Simulation summary

We ran PBE on Gd2O2S (space group P-3m1) (cell parameters taken from Lu2O2S) and found that its largest local magnetic moment (spin contribution) is 6.762 μ_B. In the lab, unstrained Gd2O2S (P-3m1) shows an ordered moment of 6.78 μB (powder, for Gd, 1.8 K, magnetisation plateau above 12 T).
When Ba3CrO6Rh (space group R-3c) is calculated with r2SCAN, the largest local magnetic moment (spin contribution) is 2.890 μ_B.
When Ti3VO8 (space group C2/m) (+1.5% uniaxial strain along [010]) is calculated with PBEsol, the largest local magnetic moment (spin contribution) is 0.695 μ_B, the E_strain is 2.561 meV/atom and the uniaxial stress (tension positive) is 5.310 GPa.
When O2V (space group P42/mnm) (cell parameters taken from SnO2) is calculated with LAK, the largest local magnetic moment (spin contribution) is 1.176 μ_B.
When Cs3F7Mn2O2 (space group C2/c) is calculated with r2SCAN, the largest local magnetic moment (spin contribution) is 2.580 μ_B.
We ran PBE on AlCr4CuS8 (space group F-43m) (at p = 12 GPa) and found that its largest local magnetic moment (spin contribution) is 2.807 μ_B. Experiment gives AlCr4CuS8 (F-43m) at ambient pressure an ordered moment of 2.2 μB (for Cr, 2 K, powder neutron diffraction).
We ran PBE on Ba2GeLiV2 (space group Fddd) and found that its largest local magnetic moment (spin contribution) is 0.000 μ_B.
When GdRuSi3 (space group Pm-3m) is calculated with PBE+U, the largest local magnetic moment (spin contribution) is 6.890 μ_B.
When Au2CoGeO4 (space group Pc) is calculated with PBE+U, the largest local magnetic moment (spin contribution) is 2.690 μ_B.
We ran PBE+U on VO (space group R-3m) (+1% uniaxial strain along [0001]) and found that its largest local magnetic moment (spin contribution) is 2.516 μ_B, its E_strain is 0.395 meV/atom and its uniaxial stress (tension positive) is 1.576 GPa.
When EuGeO5Zr (space group P-1) is calculated with PBE+U, the largest local magnetic moment (spin contribution) is 6.730 μ_B.
When a 2D form of Br3ClCr2I2 (ε_biax = +1% in plane) is calculated with r2SCAN, the largest local magnetic moment (spin contribution) is 3.101 μ_B, the E_strain is 1.104 meV/atom and the average in-plane stress (tensile positive) is 0.421 N/m.
When calcite-type FeBO3 (space group R-3c) (spins alternating (0001) planes) is calculated with rSCAN, the largest local magnetic moment (spin contribution) is 4.104 μ_B. Experiment gives FeBO3 (R-3c) an ordered moment of 4.7 μB (for Fe, at 77 K).
We ran r2SCAN on CoMnO6Ti2 (space group R3) (remark: not the ground state) and found that its largest local magnetic moment (spin contribution) is 3.530 μ_B.
When FeMg8Sc2 (space group P4/mmm) is calculated with PBE, the largest local magnetic moment (spin contribution) is 2.310 μ_B.
We ran TPSS on IrLi4O6Ru (space group C2) (+2.4% (010) biaxial strain, out-of-plane dimension fixed) and found that its largest local magnetic moment (spin contribution) is 0.680 μ_B.
We ran PBE+U on FeNa2O4V (space group C2) and found that its largest local magnetic moment (spin contribution) is 4.300 μ_B.
We ran PBE on NaMnAsO4 (space group Pnma) (remark: not the ground state) and found that its largest local magnetic moment (spin contribution) is 4.102 μ_B.
When C5Cu3Ni6Pt3 (space group P-62m) is calculated with PBE, the largest local magnetic moment (spin contribution) is 0.000 μ_B.
When Co2Li3NiO6 (space group C2/m) (ε_biax = +1.6% in the (001) plane) is calculated with HSE06, the largest local magnetic moment (spin contribution) is 0.899 μ_B.
When K2VS2O7 (space group P21212) is calculated with r2SCAN, the largest local magnetic moment (spin contribution) is 2.650 μ_B.
When a sheet of NiI2 is calculated with PBEsol, the largest local magnetic moment (spin contribution) is 1.255 μ_B.
When CdMn2Te4Zn (space group Cm) (ε_biax = +2% in the (001) plane) is calculated with PBE, the largest local magnetic moment (spin contribution) is 4.811 μ_B.
We ran r2SCAN on CsGe3O9V (space group P-6c2) and found that its largest local magnetic moment (spin contribution) is 0.000 μ_B.